We ran SCAN on NbV2Au3 (P4/mmm, tetragonal) and found that its V/N is 16 Å³ per atom.

When Ta2AgBr12 (P-1, triclinic) is calculated with LDA, the V/N is 27 Å³ per atom.

When Ti5Si (R32) is calculated with HSE12s, the V/N is 16 Å³ per atom.

We ran PBEsol on TaNb2N3 (Cm, monoclinic) and found that its V/N is 11 Å³ per atom.

When ordered MgTe0.25Se0.75 (Pm-3m, cubic) (+1% biaxial strain in the (111) plane) is calculated with mBEEF, the V/N is 22 Å³ per atom.

When Sc3Co6Cd2In (C2/m) is calculated with PBEsol, the V/N is 14 Å³ per atom.

As measured, AlPO4 (P3121) has a volume of 12.86 Å³/atom (diffraction). When cristobalite-type AlPO4 (I-4, tetragonal) is calculated with LDA, the V/N is 14 Å³ per atom.

We ran rev-vdW-DF2 on HfSe2 (R-3m) and found that its V/N is 26 Å³ per atom.

We ran r²SCAN on Ga2AlBP4 (P3m1, trigonal) (+1.5% biaxial strain in the (10-10) plane) and found that its V/N is 19 Å³ per atom.

When ordered Mg0.75Hg0.25S (P-43m, cubic) (at 3 GPa) is calculated with PBEsol, the V/N is 22 Å³ per atom.

We ran r²SCAN on Ti3MoSi2 (P4/mmm) and found that its V/N is 15 Å³ per atom.

When Sr4Cu2N (I4/mmm, tetragonal) is calculated with PET-OMat-S (machine-learned potential), the V/N is 30 Å³ per atom.

We ran r2SCAN+rVV10 on ZrCo2P2 (P-3m1, trigonal) and found that its V/N is 14 Å³ per atom.

When MgSc2GeN4 (I-42m, tetragonal) is calculated with PET-OMat-S+D3(BJ) (machine-learned potential), the V/N is 13 Å³ per atom.

We ran PBEsol on SrCaY2Au4Zn4 (C2/m) (+1.2% biaxial strain in the (001) plane) and found that its V/N is 22 Å³ per atom.

We ran r2SCAN-L on YCu2Al3 (P6/mmm) and found that its V/N is 16 Å³ per atom.

When HfNi2Cu (I4/mmm, tetragonal) is calculated with r2SCAN-L, the V/N is 13 Å³ per atom.

When NaLa2TaS2O4 (P1, triclinic) is calculated with r²SCAN, the V/N is 18 Å³ per atom.

We ran HSE06 on Pb2CdSn3S6 (C2/m, monoclinic) and found that its V/N is 25 Å³ per atom.

We ran r²SCAN on Ca2PdAu (Fm-3m, cubic) and found that its V/N is 23 Å³ per atom.

We ran vdW-DF3-opt1 on VPd (P2/m, monoclinic) and found that its V/N is 14 Å³ per atom.

We ran PBEsol on Zn5S4Te (R3m) (at 1.5 GPa) and found that its V/N is 20 Å³ per atom.

When W2MoSi (Ama2, orthorhombic) is calculated with SG4, the V/N is 15 Å³ per atom.

We ran MACE-MPA-0 (machine-learned potential) on Mg2WCu3 (P4/mmm, tetragonal) and found that its V/N is 15 Å³ per atom.

When MgGa2Te4 (R-3m) is calculated with HSE06+D3(BJ), the V/N is 29 Å³ per atom.

We ran r²SCAN on RuIr3 (Pmmm, orthorhombic) and found that its V/N is 14 Å³ per atom.

We ran SCAN on Pt3Si2 (P-3m1, trigonal) and found that its V/N is 16 Å³ per atom.

We ran vdW-DF2 on Al5AsSb4 (Imm2) (at 1 GPa) and found that its V/N is 31 Å³ per atom.

When Ni3Sn-type Ti3In is calculated with PET-MAD-S 1.6 (machine-learned potential), the V/N is 18 Å³ per atom.

We ran LDA on TlVOBr3Cl (P1, triclinic) and found that its V/N is 22 Å³ per atom.

When Mn2FeCoAl8 (I4/mmm, tetragonal) is calculated with MACE-MPA-0 (machine-learned potential), the V/N is 13 Å³ per atom.

Measurements on unstrained InN (P63mc) find a volume of 15.39 Å³/atom (diffraction). When hexagonal InN (+3% uniaxial strain along [1-100]) is calculated with r²SCAN, the V/N is 16 Å³ per atom.